With PBE, we obtain for a two-dimensional crystal of SSeW a mean 2D Young's modulus of 102.7 N/m. Calculations on Cu2MoTi (P4mm, #99) with r2SCAN yield an average volume per atom of 14 Å³ per atom. With PBE, we obtain for DyTiFe11 (Imm2) (remark: 4f levels left out) a theoretical band gap on the k-point mesh, which may exceed the true gap (0 if below 0.1 eV) of 0.00 eV. Calculations on InGa2As2Sb (I-4m2) (+2.4% shear strain between [110] and [001]) with PET-OMat-S (machine-learned potential) (remark: without LO-TO splitting) yield a maximum zone-center phonon frequency (no LO-TO splitting) of 226 cm⁻¹. Calculations on GeSe2Sn (P4/mmm, #123) with PBEsol yield a density ρ of 6.034 g cm⁻³, an average nearest-neighbor distance ⟨dNN⟩ of 2.885 Å, a cell parameter a of 4.082 Å, a c lattice constant of 5.770 Å and a mean bond length between the Se site and its 6 nearest neighbours of 2.886 Å. With r2SCAN, we obtain for HfSnTiN3 (P3m1) a theoretical band-gap energy of 0.0 eV. With PBE, we obtain for Al2Ga3InN6 (P3m1, #156) (biaxially strained by +1.5% in the (0001) plane) a reciprocal of the direction-averaged inverse hole effective mass of 0.705 m0, a strain energy of 5.823 meV per atom and a mean in-plane normal stress in the tension-positive convention of 5.153 GPa. Calculations on PtS7SeSn3 (R3m, #160) (+0.5% [0001] uniaxial strain) with PBEsol yield a ⟨ε⊥⟩ of -0.110 %. With vdW-DF2, we obtain for GePdPt3Si3 (Pm, #6) (biaxially strained by -1.5% in the (100) plane) an average volume per atom of 17 Å³ per atom. Calculations on N4OSTi4 (Cm, #8) with HSE06 yield a theoretical minimum direct band gap of 2.982 eV. Calculations on SnSi2GeO8 (C2) with PBEsol yield a theoretical band-gap energy of 3.4 eV. With SevenNet-0+D3(BJ) (machine-learned potential), we obtain for CoGa2O4 (Fd-3m, #227) (+1% [110] uniaxial strain) an average volume per atom of 11 Å³ per atom. Calculations on a sheet of GeSb2Se4 with rev-vdW-DF2 (remark: doubtful) yield an electron affinity of 5.0 eV. With EAM (force field), we obtain for AlMo2W (P2/m, #10) (biaxially strained by +1.6% in the (100) plane) a strain energy of 8.665 meV per atom and a mean in-plane normal stress in the tension-positive convention of 5.236 GPa. Calculations on Nb2Se3 (P21/m, #11) (+2.4% [100] uniaxial strain) with PET-OMAD-S (machine-learned potential) yield a strain energy of 2.959 meV per atom and a uniaxial stress σ (positive in tension) of 1.922 GPa. With MACE-MPA-0 (machine-learned potential), we obtain for NbP3TaW (P3m1, #156) an average volume per atom of 15 Å³ per atom. With PBEsol, we obtain for Ag3BO3 (R32, #155) (+1.2% [0001] uniaxial strain) an average volume per atom of 13 Å³ per atom. In experiments on unstrained Ag3BO3 (R32), the volume is 13.59 Å³/atom (diffraction). With r2SCAN, we obtain for Na2MnOF4 (Cmc21) a largest on-site spin moment of 2.770 μ_B. With PBE, we obtain for Ga2GeO7Si (Cm, #8) a theoretical minimum direct band gap of 2.506 eV. With PBE, we obtain for TiIr3O8 (C2/m) (+1.2% uniaxial strain along [010]) a density of states within about 0.4 eV of the Fermi energy of 0.427 states/eV per atom, a strain energy of 1.763 meV per atom and a uniaxial stress σ (positive in tension) of 4.176 GPa. With MACE-MPA-0 (machine-learned potential), we obtain for ScInN2 (P3m1) an elastic stiffness coefficient c44 of 42.94 GPa, a Poisson's ratio νH in the Hill approximation of 0.322, a longitudinal acoustic velocity (polycrystalline average) of 5.760 km s⁻¹, a transverse acoustic velocity vT in polycrystalline form of 2.953 km s⁻¹ and a ΘD (elastic) of 397.2 K. Calculations on AlGa3O6 (Cm, #8) (-2.4% [010] uniaxial strain) with PBE (remark: doubtful) yield a reciprocal of the direction-averaged inverse hole effective mass of 3.958 m0. Calculations on Al4As2PSb (Pm, #6) (-0.75% [001] uniaxial strain) with HSE06@PBE yield a theoretical band-gap energy of 1.3 eV. With GFN1-xTB (tight binding), we obtain for GeSi5 (Pmma, #51) (-0.8% [010] uniaxial strain) an average electron effective mass of 0.35 m0.